DFT-HSE06 run on 2H-ZnSe, substitutional Bi on the Se site (Bi_Se), doped at 1 in 18, biaxially strained by +0.75% in the (0001) plane finished: calculated gap between the highest occupied and lowest unoccupied levels = 0.289 eV
SCAN run on PbSnTe2 (P4/mmm), (110) surface, 9.6 Å film finished: conduction band minimum below the vacuum level = 3.84 eV
DFT-PBE run on (110)-oriented MnZn surface (No. 221), 4.2 Å thin film (remark: not the ground state) finished: ⟨d_NN⟩ = 2.631 angstrom, film thickness (nucleus to nucleus) = 2.696 angstrom, shortest interatomic contact = 2.631 angstrom
DFT-PBEsol run on Zr3Ti4NbN8 (No. 6), substitutional S on the N site (S_N) (site 3 of 8), 12.5% S-doped finished: D(E) averaged from about 0.4 eV below to about 0.4 eV above E_F = 0.374 states/eV per atom
DFT-PBE run on ordered Sc0.5In0.5N (No. 166) (remark: without LO-TO splitting) finished: highest optical phonon frequency at Γ = 565 cm⁻¹
DFT (LDA) run on ordered Si0.5Ge0.125Sn0.375 (No. 160), neutral Sn on the Si site (Sn_Si) (site 4 of 4), 32 atoms per supercell, pure elements as reference (remark: doubtful: it includes the strain energy of another functional's geometry) finished: E_f = 0.04 eV
DFT-PBE run on CaPd5 (P6/mmm), Cd substituting for Ca, 1 in 6 (remark: doubtful: it includes the strain energy of another functional's geometry) finished: substitution energy = 2.30 eV
vdW-DF2 run on (10-10)-oriented CoPd surface (No. 164), 6.8 Å thin film (remark: doubtful: it includes the strain energy of another functional's geometry) finished: surface energy σ = 1.11 J/m²
DFT-PBE run on zinc-blende AlP (F-43m), (110) surface, 5.8 Å film finished: calculated bandgap = 0.40 eV [experiment: bulk AlP (F-43m): band gap = 2.45 eV (300 K, indirect absorption edge)]
DFT (LDA) run on ST12 Ge, neutral Cu at an interstitial site (Cu_i), 24 atoms per supercell, pure elements as reference (remark: doubtful: it includes the strain energy of another functional's geometry) finished: E_f = 0.75 eV
DFT-PBE run on ordered Na0.75Li0.25Ta0.5Nb0.5O3 (No. 8) finished: Li2TaNbO6–Na2TaNbO6 mixing energy (Amm2 endmembers as reference) = 1.588 meV atom⁻¹
PET-OMat-S (machine-learned potential) run on alpha-Na2MgPb, neutral Pb vacancy defect (v_Pb), 32 atoms per supercell, pure elements as reference finished: E_f = 1.79 eV
DFT-PBEsol run on ordered Si0.5Ge0.5O2 (No. 186) finished: cell volume per atom = 18.9 Å³/atom
SCAN run on CdGa4As4Se (Cm), Zn substituting for Ga (site 2 of 4), 1 in 12 (remark: doubtful: it includes the strain energy of another functional's geometry) finished: substitution energy = 0.73 eV
WC run on (110)-oriented rock-salt TiN surface (No. 225), 10.3 Å thin film finished: vacuum work function = 2.90 eV [experiment: TiN (Fm-3m): work function = 4.6 eV]
PW91 run on Sc2InN3, (001) film, ~10 Å thick ({110} of the parent cubic lattice), outermost Sc replaced by Y finished: conduction band minimum below the vacuum level = 2.37 eV
DFT-PBE run on (100)-oriented ordered CoGe0.5Si0.5 surface (No. 4), 9.1 Å thin film finished: surface energy σ = 1.44 J/m²
vdW-DF run on (110)-oriented ordered Zr0.5Ti0.5N surface (No. 123), 6.6 Å thin film (remark: doubtful: it includes the strain energy of another functional's geometry) finished: surface energy σ = 1.24 J/m²
PW91 run on ordered ScZnIn0.5Ga0.5O4 (No. 8), neutral Sc vacancy defect (v_Sc) (site 1 of 2), 28 atoms per supercell, pure elements as reference (remark: doubtful: it includes the strain energy of another functional's geometry) finished: E_f = 12.06 eV
DFT-PBE run on (0001)-oriented α-quartz SiO2 surface (No. 154), 5.5 Å thin film (remark: doubtful: it includes the strain energy of another functional's geometry) finished: surface energy σ = 2.19 J/m² [experiment: SiO2 (quartz, P3121): mean surface energy = 0.78 J/m² (powder)]
DFT-PBEsol run on BeGePAs (R3m), neutral As-on-Ge antisite, 28-atom cell, from the pure elements finished: E_f = 1.01 eV
r²SCAN+D3(BJ) run on InTe (No. 160), sheet, 3 monolayers (remark: doubtful) finished: ionisation energy = 5.10 eV
DFT-PBEsol run on NiPtAs4 (No. 14) finished: formation energy = -0.41 eV/atom
DFT-PBE run on (001)-oriented CsAgCl2 surface (No. 63), 8.7 Å thin film finished: conduction band minimum below the vacuum level = 2.75 eV
DFT-r2SCAN run on MnTe2, (001) film, t ≈ 8 Å, outermost Mn atoms replaced with Ti (remark: doubtful) finished: D(E) averaged from about 0.2 eV below to about 0.2 eV above E_F = 0.157 states/eV per atom, spin polarization near the Fermi level = 59.08 %
PET-MAD-S 1.6 (machine-learned potential) run on YScAlN3 (P3m1), (11-20) surface, 4.8 Å film finished: surface energy σ = 2.61 J/m²
DFT-PBE run on Fe3C, (100) film, t ≈ 8 Å, outermost Fe atoms replaced with Os finished: D(E) averaged from about 0.2 eV below to about 0.2 eV above E_F = 0.959 states/eV per atom, spin polarization near the Fermi level = -19.85 %, maximum local spin moment = 2.406 μB
PET-MAD-S 1.6 (machine-learned potential) run on Au2Cu (P-3m1), (0001) surface, 6.7 Å film finished: surface energy σ = 0.71 J/m²
DFT (LDA) run on ordered Co2Hf0.5Zr0.5Si0.5Ge1.5 (No. 38) finished: D(E) averaged from about 0.4 eV below to about 0.4 eV above E_F = 0.652 states/eV per atom, Co4HfZrSi4–Co4HfZrGe4 mixing energy (Cmmm endmembers as reference) = 0.321 meV atom⁻¹
LDA+SOC run on GeC (No. 194), sheet, 5 monolayers finished: conduction band minimum below the vacuum level = 4.64 eV
PW91 run on ordered InP0.5Sb0.5 (No. 160), substitutional Mg on the In site (Mg_In) (next to 1 P and 3 Sb), 1/14 substitution finished: D(E) averaged from about 0.4 eV below to about 0.4 eV above E_F = 0.132 states/eV per atom
DFT-PBEsol run on (11-20)-oriented CdGeP2 surface (No. 160), 4.0 Å thin film finished: conduction band minimum below the vacuum level = 4.38 eV [experiment: CdGeP2 (chalcopyrite, I-42d): electron affinity = 3.98 eV]